DFT results

Calculations on rhombohedral In4NPAs2 (R3m) (-3% strain applied along the [0001] axis) with DFT (PBE) yield a unit-cell parameter a of 4.170 Å, a unit-cell parameter c of 39.66 Å, a ρ of 5.454 g/cm³, an average nearest-neighbour interatomic distance of 2.459 Å, a shortest N–neighbor distance in the first coordination shell of 2.166 Å and a longest center-to-vertex distance in the N coordination polyhedron of 2.453 Å. With DFT (PBE), we obtain for monoclinic V2NbTa2C5 (Cm) a unit-cell parameter a of 10.28 Å, a b of 3.094 Å, a unit-cell parameter c of 7.580 Å, a ρ of 9.768 g/cm³, an average nearest-neighbour interatomic distance of 2.124 Å and a β (conventional cell) of 119.5 degrees. With DFT (PBEsol), we obtain for rhombohedral Y2Ru3Ni (R-3m) (+1% isotropic strain within the (11-20) plane) a unit-cell parameter a of 5.207 Å, a unit-cell parameter c of 12.97 Å, a ρ of 8.926 g/cm³, an average nearest-neighbour interatomic distance of 2.732 Å, a shortest Ni–neighbor distance in the first coordination shell of 2.623 Å and a longest center-to-vertex distance in the Ni coordination polyhedron of 2.637 Å. With DFT (PBE), we obtain for orthorhombic HfZr3O8 (Pmm2) (+2% isotropic strain within the (010) plane) a unit-cell parameter a of 3.690 Å, a b of 7.120 Å, a unit-cell parameter c of 5.384 Å, a ρ of 6.811 g/cm³, an average nearest-neighbour interatomic distance of 2.065 Å and a shortest O–neighbor distance in the first coordination shell of 2.052 Å. With DFT (PBEsol), we obtain for CuAu-ordered AlInAs2 (P-4m2) (+1.6% uniaxial strain along [110]) a unit-cell parameter a of 4.180 Å, a unit-cell parameter c of 5.841 Å, a ρ of 4.746 g/cm³, an average nearest-neighbour interatomic distance of 2.517 Å, a shortest In–neighbor distance in the first coordination shell of 2.621 Å and a longest center-to-vertex distance in the In coordination polyhedron of 2.621 Å. Calculations on trigonal CoNiPBr (P3m1) with DFT (PBE) yield a unit-cell parameter a of 3.391 Å, a unit-cell parameter c of 7.204 Å, a ρ of 5.289 g/cm³ and an average nearest-neighbour interatomic distance of 2.244 Å. Calculations on In8PAs7 (I-42m) (-0.75% biaxial strain in the (110) plane) with DFT (PBEsol) yield a unit-cell parameter a of 6.060 Å, a unit-cell parameter c of 24.04 Å, a ρ of 5.546 g/cm³, an average nearest-neighbour interatomic distance of 2.601 Å, a shortest As–neighbor distance in the first coordination shell of 2.619 Å and a longest center-to-vertex distance in the As coordination polyhedron of 2.636 Å. Calculations on orthorhombic TiTaW2Co12 (Amm2) (+1.5% isotropic strain within the (001) plane) with DFT (PBEsol) yield a unit-cell parameter a of 5.099 Å, a b of 7.207 Å, a unit-cell parameter c of 9.956 Å, a ρ of 11.83 g/cm³, an average nearest-neighbour interatomic distance of 2.479 Å and a shortest Ti–neighbor distance in the first coordination shell of 2.483 Å. With DFT (PBE), we obtain for rhombohedral CdZnSeTe (R3m) a unit-cell parameter a of 4.368 Å, a unit-cell parameter c of 21.36 Å, a ρ of 5.425 g/cm³, an average nearest-neighbour interatomic distance of 2.578 Å, a shortest Te–neighbor distance in the first coordination shell of 2.673 Å and a longest center-to-vertex distance in the Te coordination polyhedron of 2.845 Å. Calculations on rhombohedral In4GaBi5 (R3m) (+1.5% isotropic strain within the (0001) plane) with DFT (PBE) yield a unit-cell parameter a of 4.864 Å, a unit-cell parameter c of 58.04 Å, a ρ of 6.595 g/cm³, an average nearest-neighbour interatomic distance of 2.929 Å, a shortest Bi–neighbor distance in the first coordination shell of 2.804 Å and a longest center-to-vertex distance in the Bi coordination polyhedron of 2.974 Å. With DFT (PBEsol), we obtain for orthorhombic In3BSb2P2 (Cmm2) (at a pressure of 3 GPa) a unit-cell parameter a of 7.992 Å, a b of 8.307 Å, a unit-cell parameter c of 5.813 Å, a ρ of 5.686 g/cm³, an average nearest-neighbour interatomic distance of 2.289 Å and an average of the 4 shortest interatomic distances from the B site of 2.156 Å. Calculations on FeB-type hafnium monosilicide (-0.5% strain applied along the [100] axis) with DFT (PBE) yield a unit-cell parameter a of 6.863 Å, a b of 3.800 Å, a unit-cell parameter c of 5.249 Å, a ρ of 10.02 g/cm³, an average nearest-neighbour interatomic distance of 2.592 Å and a shortest Hf–neighbor distance in the first coordination shell of 2.710 Å. In experiments on HfSi (Pnma), a = 6.889, b = 3.772, c = 5.223 Å (diffraction, on the paper's own axes). In experiments on unstrained HfSi (FeB type, Pnma), the density is 10.27 g/cm³. With PBE+D3(BJ), we obtain for rhombohedral SnBi2S6 (R3) (+1% isotropic strain within the (0001) plane) a unit-cell parameter a of 6.498 Å, a unit-cell parameter c of 18.91 Å, a ρ of 5.251 g/cm³, an average nearest-neighbour interatomic distance of 2.621 Å, a shortest S–neighbor distance in the first coordination shell of 2.541 Å and a longest center-to-vertex distance in the S coordination polyhedron of 2.824 Å. With DFT (PBEsol), we obtain for α-Ti3C2Si (+0.8% isotropic strain within the (0001) plane) a unit-cell parameter a of 3.068 Å, a unit-cell parameter c of 17.50 Å, a ρ of 4.556 g/cm³, an average nearest-neighbour interatomic distance of 2.198 Å, a shortest Ti–neighbor distance in the first coordination shell of 2.082 Å and a longest center-to-vertex distance in the Ti coordination polyhedron of 2.177 Å. In experiments on unstrained Ti3C2Si (P63/mmc), a = 3.067 Å and the density is 4.53 g/cm³ (theoretical (X-ray) density). Calculations on In2Ga2AlAs5 (R3m) with DFT (PBE) yield a unit-cell parameter a of 4.186 Å, a unit-cell parameter c of 51.42 Å, a ρ of 4.919 g/cm³, an average nearest-neighbour interatomic distance of 2.523 Å, a shortest As–neighbor distance in the first coordination shell of 2.471 Å and a longest center-to-vertex distance in the As coordination polyhedron of 2.672 Å. Calculations on orthorhombic Ta3WN4 (Imm2) (-1% isotropic strain within the (010) plane) with DFT (r2SCAN) yield a unit-cell parameter a of 2.901 Å, a b of 11.57 Å, a unit-cell parameter c of 5.007 Å, a ρ of 15.47 g/cm³, an average nearest-neighbour interatomic distance of 2.203 Å and a shortest Ta–neighbor distance in the first coordination shell of 2.198 Å. With DFT (PBEsol), we obtain for In4AsSb3 (P-4m2) a unit-cell parameter a of 4.537 Å, a unit-cell parameter c of 12.82 Å, a ρ of 5.662 g/cm³ and an average nearest-neighbour interatomic distance of 2.763 Å. Calculations on hexagonal BaSr2Cr6O12 (P-6) with PBE+U yield a unit-cell parameter a of 9.556 Å and a unit-cell parameter c of 3.135 Å. Calculations on cristobalite-type germanium dioxide (P41212) (+2% isotropic strain within the (001) plane) with DFT (PBE) yield a unit-cell parameter a of 5.180 Å, a unit-cell parameter c of 7.237 Å, a ρ of 3.579 g/cm³, an average nearest-neighbour interatomic distance of 1.779 Å, a shortest Ge–neighbor distance in the first coordination shell of 1.779 Å and a longest center-to-vertex distance in the Ge coordination polyhedron of 1.785 Å. In the lab, unstrained GeO2 (phase not stated) shows a density of 4.25 g/cm³. In the lab, unstrained GeO2 (α-cristobalite type, P41212) shows a = 4.99, c = 7.06 Å. With DFT (PBE), we obtain for orthorhombic ErV6Sn6 (Cmcm) a unit-cell parameter a of 9.272 Å, a b of 19.02 Å and a unit-cell parameter c of 5.497 Å. Calculations on trigonal Mo4SSe4Te3 (P3m1) (+2% isotropic strain within the (0001) plane) with PBE+D3(BJ) yield a unit-cell parameter a of 3.408 Å, a unit-cell parameter c of 25.79 Å, a ρ of 7.132 g/cm³, an average nearest-neighbour interatomic distance of 2.572 Å, a shortest S–neighbor distance in the first coordination shell of 2.442 Å and a longest center-to-vertex distance in the S coordination polyhedron of 2.442 Å. With DFT (r2SCAN), we obtain for orthorhombic KScTi2O6 (Amm2) a unit-cell parameter a of 7.657 Å, a b of 5.440 Å, a unit-cell parameter c of 5.687 Å, a ρ of 3.866 g/cm³ and an average nearest-neighbour interatomic distance of 1.969 Å. With PBE+U, we obtain for rhombohedral GdNi9Zn2 (R-3m) a unit-cell parameter a of 4.815 Å and a unit-cell parameter c of 23.22 Å. With PBE+D3(BJ), we obtain for monoclinic W4S7Se (Pm) (+0.5% strain applied along the [010] axis) a unit-cell parameter a of 5.479 Å, a b of 3.184 Å, a unit-cell parameter c of 12.22 Å, a ρ of 8.092 g/cm³, an average nearest-neighbour interatomic distance of 2.416 Å and a shortest Se–neighbor distance in the first coordination shell of 2.528 Å.